First-principles data

At the DFT-PBE level, Al₂NP (space group R3m) ((0001) plane strained biaxially by +0.75%) shows a lowest optical-branch frequency at the BZ center (negative for an imaginary mode) of 152.0 cm⁻¹.
At the MACE-MPA-0 (machine-learned potential) level, NiPdSi (space group F4̄3m) shows a lowest optical-branch frequency at the BZ center (negative for an imaginary mode) of 169.0 cm⁻¹.
At the MACE-MPA-0 (machine-learned potential) level, ZnMgO₂ (space group R3̄m) ((0001) plane strained biaxially by -1.5%) shows a lowest optical-branch frequency at the BZ center (negative for an imaginary mode) of 155.5 cm⁻¹.
According to PET-OMAD-S+D3(BJ) (machine-learned potential), VGaHg₄O₈ (space group F222) has a lowest optical-branch frequency at the BZ center (negative for an imaginary mode) of 40.67 cm⁻¹.
According to DFT-PBEsol, Bi₂O₂Se (space group I4/mmm) (+3% [001] uniaxial strain) has a lowest optical-branch frequency at the BZ center (negative for an imaginary mode) of 42.39 cm⁻¹.
At the SevenNet-l3i5 (machine-learned potential) level, B2 CoFe (space group Pm-3m) (+2% biaxial strain in the (001) plane, other dimensions held) shows a lowest optical-branch frequency at the BZ center (negative for an imaginary mode) of 157.2 cm⁻¹.
Experimentally, SrF2 (Fm-3m) has an electronic permittivity of 2.07 (on a single crystal). At the DFT-PBEsol level, cubic SrF₂ (space group Fm3̄m) ((110) plane strained biaxially by +1.2%) shows a lowest optical-branch frequency at the BZ center (negative for an imaginary mode) of 201.2 cm⁻¹ and a ⟨ε_∞⟩ of 2.270.
At the DFT-PBEsol level, SnSi₂Ge₃ (space group Imm2) shows a lowest optical-branch frequency at the BZ center (negative for an imaginary mode) of 60.96 cm⁻¹.
At the DFT-PBEsol level, Al₂NbTi (space group Pmmm) shows a lowest optical-branch frequency at the BZ center (negative for an imaginary mode) of 104.2 cm⁻¹.
According to DFT-PBE, Be₂HgCdS₄ (space group P3m1) has a lowest optical-branch frequency at the BZ center (negative for an imaginary mode) of 33.31 cm⁻¹.
According to DFT-PBEsol, rock-salt BiSc (+1% [111] uniaxial strain) has a lowest optical-branch frequency at the BZ center (negative for an imaginary mode) of 194.9 cm⁻¹.
At the EAM (force field) level, L12 CuAu₃ ((001) plane strained biaxially by +0.5%) shows a lowest optical-branch frequency at the BZ center (negative for an imaginary mode) of 81.87 cm⁻¹.
According to SevenNet-l3i5 (machine-learned potential), B2 ScRu (space group Pm-3m) (+3% uniaxial strain along [110], other dimensions held) has a lowest optical-branch frequency at the BZ center (negative for an imaginary mode) of 155.3 cm⁻¹.
At the DFT (LDA) level, Mo₂SeTe₃ (space group P3m1) shows a lowest optical-branch frequency at the BZ center (negative for an imaginary mode) of 26.31 cm⁻¹.
At the SevenNet-l3i5 (machine-learned potential) level, TaGe₂ (space group I4/mmm) shows a lowest optical-branch frequency at the BZ center (negative for an imaginary mode) of 120.0 cm⁻¹.
According to PET-MAD-S 1.6 (machine-learned potential), InSc₃N₄ (space group P4/mmm) (-2% [100] uniaxial strain) has a lowest optical-branch frequency at the BZ center (negative for an imaginary mode) of 128.6 cm⁻¹.
According to DFT-r2SCAN, omega-phase Ti ((101̄0) plane strained biaxially by +2%) has a lowest optical-branch frequency at the BZ center (negative for an imaginary mode) of 139.7 cm⁻¹.
According to MACE-MPA-0 (machine-learned potential), HfGeO₄ (space group Pmmm) has a lowest optical-branch frequency at the BZ center (negative for an imaginary mode) of 61.20 cm⁻¹.
According to PET-OMat-S (machine-learned potential), Ti₃WSi₂Ge₂ (space group Pm) has a lowest optical-branch frequency at the BZ center (negative for an imaginary mode) of 96.27 cm⁻¹.
At the SevenNet-0 (machine-learned potential) level, AlY₄N₅ (space group I4/mmm) (using the Sc₄AlN₅ cell parameters) shows a lowest optical-branch frequency at the BZ center (negative for an imaginary mode) of -271.9 cm⁻¹.
Experiment gives unstrained GaN (wurtzite, P63mc) an electronic permittivity of 5.4 and a refractive index of 2.33 (visible range). At the DFT-PBE level, wurtzite GaN (+2% [11̄00] uniaxial strain) shows a lowest optical-branch frequency at the BZ center (negative for an imaginary mode) of 137.0 cm⁻¹, a ⟨ε_∞⟩ of 6.085 and a direction-averaged n(0) of 2.467.
At the DFT-PBEsol level, rock-salt ScS (space group Fm-3m) (+2% biaxial strain in the (001) plane) shows a lowest optical-branch frequency at the BZ center (negative for an imaginary mode) of 285.0 cm⁻¹.
According to PET-MAD-S 1.6 (machine-learned potential), SnMg₂GeN₄ (space group Pc) has a lowest optical-branch frequency at the BZ center (negative for an imaginary mode) of 127.6 cm⁻¹.
According to DFT (LDA), CdI2-type TiTe₂ ((0001) plane strained biaxially by +3%) has a lowest optical-branch frequency at the BZ center (negative for an imaginary mode) of 102.1 cm⁻¹.